With SevenNet-l3i5 (machine-learned potential), we obtain for ordered GaSb0.75P0.25 in P-43m, cubic a volume of 27.0 Å^3/atom. With r2SCAN+D3(BJ), we obtain for Hf2ZrS5Se in P3m1, trigonal (+0.75% biaxial strain in the (0001) plane) a cell length a of 3.684 Å, a unit-cell edge length c of 17.67 Å, a density ρ of 5.494 g/cc, a mean nearest-neighbor separation of 2.564 Å, a shortest S–neighbor distance in the first coordination shell of 2.536 Å and a longest S–neighbour distance in the first coordination sphere of 2.566 Å. Calculations on MgCd3Zn2S6 in P3m1, trigonal (-1.5% uniaxial strain along [1-100]) with PBE+D3(BJ) yield a calculated smallest direct gap of 1.484 eV. Calculations on ZrTiSe4 in P-4m2 (at 0.5 GPa) with PET-MAD-S 1.6 (machine-learned potential) yield a volume of 23.1 Å^3/atom. When ZrTiSe4 (P2/m) at ambient pressure is measured, the volume is 23.13 Å³/atom (diffraction). With PET-OMat-S (machine-learned potential), we obtain for Y4CdAs4S in R3m, rhombohedral (+2% uniaxial strain along [0001]) a volume of 32.8 Å^3/atom. With HSE06@PBE, we obtain for Cs2RbI3 in I4/mmm (+3% uniaxial strain along [001], other dimensions held) a calculated smallest direct gap of 4.787 eV. Calculations on ordered Ge0.2Si0.8C in I-4m2, tetragonal (+2.4% uniaxial strain along [110]) with r2SCAN+D3(BJ) (remark: doubtful) yield an electron effective mass m* of 0.30 mₑ. Calculations on BaCoF4 in Cmc21, orthorhombic (-0.5% biaxial strain in the (001) plane) with MACE-MPA-0 (machine-learned potential) yield a volume of 16.2 Å^3/atom. When unstrained BaCoF4 (Cmc21) is measured, the volume is 15.02 Å³/atom (diffraction). With rSCAN, we obtain for Rb2NaSbCl6 in Fm-3m, cubic a calculated bandgap energy of 3.40 eV. With r2SCAN, we obtain for Sr3YSi8 in R32, rhombohedral a DOS within ~0.4 eV of EF of 0.322 states/eV per atom. With r2SCAN+D3(BJ), we obtain for W4S3Se5 in Cm (Cm order with 55% unlike pairs) a volume of 19.6 Å^3/atom. With GFN1-xTB (tight binding), we obtain for Ge9Si in I-4m2 (+2.25% shear strain between [100] and [001]) a calculated bandgap energy of 0.00 eV. With PBEsol, we obtain for BaSrO2 in R-3m (P2/m order) an energy relative to the ordered R-3m structure of 0.000 meV atom⁻¹. With PBE, we obtain for Cu5Co3 in P-6m2, hexagonal (at 4 GPa) a volume of 12.3 Å^3/atom. Calculations on TaSbSe5 in Pm, monoclinic with MACE-MPA-0 (machine-learned potential) (remark: without LO-TO splitting) yield a maximum zone-center phonon frequency (no LO-TO splitting) of 267 cm^-1. With LDA, we obtain for SnZr2MoS8 in P3m1 a DOS within ~0.4 eV of EF of 0.253 states/eV per atom. With MACE-MPA-0 (machine-learned potential), we obtain for Ba3Ti2PbO9 in Cmmm, orthorhombic a lowest q = 0 optical phonon frequency ν_opt (minus sign if imaginary) of -305.6 cm^-1. Calculations on hcp Hf (-0.75% biaxial strain in the (10-10) plane) with PET-OMAD-S (machine-learned potential) yield a volume of 21.5 Å^3/atom. As measured, unstrained Hf (P63/mmc) has a volume of 22.35 Å³/atom (diffraction). With r2SCAN, we obtain for wüstite (FeO) (+4.5% uniaxial strain along [111], other dimensions held) a magnetization M of 2.00 μB/atom. Calculations on FeCoPtNi in Pmmm, orthorhombic (-2% uniaxial strain along [010]) with EAM (force field) yield an E(ε) − E(0) of 0.864 meV atom⁻¹ and an axial stress under uniaxial loading (tensile positive) of -1.085 GPa. Calculations on NaLaZr2O6 in Imm2 (+2% uniaxial strain along [010]) with PBEsol yield a volume of 13.5 Å^3/atom. Calculations on ordered CdSe0.5Te0.5 in R3m, rhombohedral (+1% biaxial strain in the (0001) plane) with r2SCAN+rVV10 yield a lowest q = 0 optical phonon frequency ν_opt (minus sign if imaginary) of 29.15 cm^-1. With r2SCAN, we obtain for δ-NbN (on the lattice of HfN) a DOS within ~0.2 eV of EF of 0.533 states/eV per atom, an average Fermi velocity of 7.793 10⁵ m/s, a Hill shear modulus of 97.81 GPa, a VRH-averaged elastic modulus E of 256.8 GPa, a c11 of 455.1 GPa and a c12 of 114.9 GPa. Experimentally, unstrained NbN (Fm-3m) has a shear modulus of 165 GPa (Voigt average of elastic constants measured by neutron scattering), a Young's modulus of 400 GPa (sound velocity), a C11 of 608 GPa (295 K, neutron scattering) and a C12 of 134 GPa (295 K, neutron scattering). With GFN1-xTB (tight binding), we obtain for AlB3N4 in Pmm2, orthorhombic (remark: doubtful: it relaxed to a cell whose proportions differ from the given one's by over 8%) a calculated bandgap energy of 0.64 eV.